HfO4V (Cmmm), -3% biaxial strain parallel to (001); CHGNet 0.3.0 (machine-learned potential); volume: 11.1 Å³ per atom
GaO4V (Cmmm); DFT-PBEsol; formation energy: -2.13 eV per atom
MoNbSe4, 2D sheet; revPBE; work function: 5.39 eV
Co2SiV (Fm-3m); PET-OMat-S (machine-learned potential); elastic constant C11: 218.0 GPa; elastic constant C12: 228.5 GPa; elastic constant C44: 120.9 GPa
AlGaN2 (Pm), +2.4% biaxial strain parallel to (010); DFT-PBEsol; lattice constant a: 7.634 Å; lattice constant b: 3.105 Å; lattice constant c: 7.636 Å; density: 4.587 g/cm³; mean distance to the nearest neighbour: 1.927 Å; shortest distance from Ga to its first shell of neighbours: 1.949 Å
Cs3KRb2Cl3Br3 (Cmm2), +3.6% biaxial strain in the (010) plane; PW91; calculated band gap: 3.92 eV
PdPtGeSi (Pm), -3.6% uniaxial strain along [001]; DFT (r2SCAN); longest distance from Ge to its first shell of neighbours: 2.916 Å; mean transverse strain: 1.271 %
orthorhombic Se2Si, ε_biax = +1% in the (100) plane, all other strains zero; rev-vdW-DF2; electron effective mass: 0.60 electron masses
LaYSc2O6 (I-42m), +1% biaxial strain in the (110) plane; MACE-MPA-0 (machine-learned potential); energy relative to the unstrained cell: 2.773 meV/atom; mean in-plane stress, positive in tension: 3.354 GPa
O2Zr (P4_2/nmc); DFT-PBE; volume: 11.4 Å³ per atom; vs lab value: volume 11.16 Å³/atom (diffraction)
InAlSb2 (P3m1), +1% biaxial strain in the (0001) plane; RPBE (remark: doubtful: the gap is so narrow that the bands may be crossed or inverted); calculated smallest direct gap: 0.041 eV
zinc blende GaSb (F-43m), +0.8% strain applied along the [001] axis; DFT-PBEsol; density: 5.554 g/cm³; mean distance to the nearest neighbour: 2.649 Å; shortest distance from Ga to its first shell of neighbours: 2.649 Å; longest distance from Ga to its first shell of neighbours: 2.649 Å; mean transverse strain: -0.235 %; vs lab value: unstrained GaSb (sphalerite, F-43m): density 5.619 g/cm³
Al2CO (P-6m2); DFT (r2SCAN); density: 3.263 g/cm³; mean distance to the nearest neighbour: 1.990 Å; lattice constant a: 3.447 Å; lattice constant c: 4.055 Å; mean distance from the Al site to its 4 nearest neighbours: 1.999 Å; vs lab value: Al2CO (wurtzite type, P63mc): density 3.09 g/cm³ (X-ray density, x-ray diffraction)
HgS3SeZn3 (P3m1); Stillinger-Weber (force field); bulk modulus: 78 GPa
Cu2GeO4Pb (P-3m1); DFT-PBEsol (remark: doubtful: it includes the strain energy of another functional's geometry); formation energy: -0.71 eV per atom
MgO2Zn (P3m1), -0.75% biaxial strain parallel to (0001); GW (G0W0 from PBEsol); calculated smallest direct gap: 3.606 eV; vs lab value: MgO2Zn (alloy, P63mc): band gap 4.5 eV (film)